Calculated properties

Task: estimate the PBEsol+D3(BJ) result for Hf2NbMo3 (space group R-3m) (+2% biaxial strain parallel to (0001)).
Answer: near-Fermi-level density of states (DOS, window half-width ≈ 0.2 eV) 0.589 states/eV per atom, energy difference ΔE with respect to the unstrained lattice 14.29 meV per atom and mean in-plane stress σ∥ (positive = tensile) 6.383 GPa

Task: estimate the r2SCAN+rVV10 result for Sn2SSe3 (space group Pmn21).
Answer: unit cell dimension a 3.789 Å, lattice constant b 6.555 Å, c lattice constant 12.38 Å, crystallographic density Dx 5.468 g/cm3 and mean nearest-neighbor separation 2.653 Å

Task: estimate the r²SCAN result for Mn3Sn (space group P63/mmc) (external pressure of 4 GPa) (remark: doubtful).
Answer: cell volume per atom 16 Å³/atom

Q: What does rVV10 give for Zr2SiC (space group P63/mmc) (remark: doubtful: it includes the strain energy of another functional's geometry)?
A: The E_f is -0.7 eV atom⁻¹.

Task: estimate the MACE-MPA-0+D3(BJ) (machine-learned potential) result for C3H5NS2 (space group P-1) (external pressure of 4.5 GPa).
Answer: cell volume per atom 10 Å³/atom
Experimentally, C3H5NS2 (P-1) at ambient pressure has a volume of 11.34 Å³/atom (120 K, diffraction).

Task: estimate the TM result for PdPtGe (space group P63mc) (remark: doubtful: it includes the strain energy of another functional's geometry).
Answer: E_f -0.5 eV atom⁻¹

Task: estimate the r²SCAN result for Hf2GeSiO8 (space group I-4) (+0.5% biaxial strain parallel to (001)).
Answer: energy difference ΔE with respect to the unstrained lattice 0.626 meV per atom and mean in-plane stress σ∥ (positive = tensile) 2.477 GPa

Task: estimate the r²SCAN result for Ti2NbCu6Al3 (space group P4/mmm) (-1.5% biaxial strain in the (001) plane).
Answer: magnetization M 0.2 μ_B/atom

Q: What does GGA-PBEsol give for Cd7ZnS6Se2 (space group P3m1)?
A: The electron effective mass is 0.10 m0.

Task: estimate the r²SCAN result for Co4CuAl5 (space group R-3m) (+3% biaxial strain parallel to (0001)).
Answer: cell volume per atom 12 Å³/atom

Task: estimate the HSE result for Zr3TiO8 (space group P-43m) (+1.2% biaxial strain parallel to (001)).
Answer: crystallographic density Dx 5.662 g/cm3, mean nearest-neighbor separation 1.992 Å, shortest Zr–X distance (X in the first shell) 2.080 Å, maximum first-shell Zr–neighbour separation r_max 2.380 Å and perpendicular strain ε⊥ along the (001) normal -0.829 %

Q: What does GGA-PBEsol give for CeCo2Ga2 (space group I4/mmm)?
A: The calculated band gap is 0.0 eV.